GaNbO$_{4}$ (space group F$\bar{4}$3m)
functional: DFT-PBEsol
remark: doubtful
harmonic average of the effective mass of holes over crystal directions: 3.805 mₑ

Mo$_{2}$SSe$_{2}$Te (space group R3m)
functional: r2SCAN+D3(BJ)
harmonic average of the effective mass of holes over crystal directions: 0.942 mₑ

AuAlS$_{2}$ (space group Ibam)
functional: r2SCAN+D3(BJ)
harmonic average of the effective mass of holes over crystal directions: 0.298 mₑ
total energy with respect to the R$\bar{3}$m structure: 48.04 meV per atom

W2MoS5Te (space group Cm)
functional: rVV10
harmonic average of the effective mass of holes over crystal directions: 0.879 mₑ

GaAl4Sb5 (space group I-4m2)
functional: DFT (LDA)
harmonic average of the effective mass of holes over crystal directions: 0.177 mₑ

AlSiO$_{3}$ (space group P$\bar{3}$1m)
functional: DFT (LDA)
harmonic average of the effective mass of holes over crystal directions: 0.825 mₑ

LiCa$_{2}$NS (space group P4/mmm)
functional: r2SCAN+D3(BJ)
remark: doubtful
harmonic average of the effective mass of holes over crystal directions: 0.506 mₑ

ScBiV$_{2}$O$_{8}$ (space group I$\bar{4}$m2)
functional: HLE17
harmonic average of the effective mass of holes over crystal directions: 1.225 mₑ

Ca$_{2}$CrSbO$_{6}$ (space group C2/m)
functional: DFT-r2SCAN
harmonic average of the effective mass of holes over crystal directions: 2.288 mₑ
shear modulus (VRH average): 87.85 GPa
polycrystalline Young's modulus (Hill): 226.2 GPa
maximum site-projected spin moment: 2.549 μB
ν$_{VRH}$: 0.288
polycrystalline longitudinal sound velocity: 7.645 km s⁻¹
experimental value: Ca2CrSbO6 (P21/c): ordered moment = 2.6 μB (for Cr, low-temperature neutron powder diffraction)

InAsO$_{4}$ (space group Cmmm)
functional: DFT-r2SCAN
harmonic average of the effective mass of holes over crystal directions: 1.514 mₑ
shear modulus (VRH average): 90.60 GPa
polycrystalline Young's modulus (Hill): 236.1 GPa
ν$_{VRH}$: 0.303
polycrystalline longitudinal sound velocity: 7.097 km s⁻¹

LaY$_{2}$O$_{4}$I (space group P4/mmm)
functional: DFT-HSE06
remark: doubtful
harmonic average of the effective mass of holes over crystal directions: 1.420 mₑ

Sr4Te3S (space group Pm-3m)
functional: DFT-r2SCAN
harmonic average of the effective mass of holes over crystal directions: 0.405 mₑ
maximum zone-centre phonon frequency ω$_{max}$ of the modelled cell: 145.6 cm^-1
mixing energy relative to SrS and SrTe in the Fm$\bar{3}$m structure: 71.79 meV per atom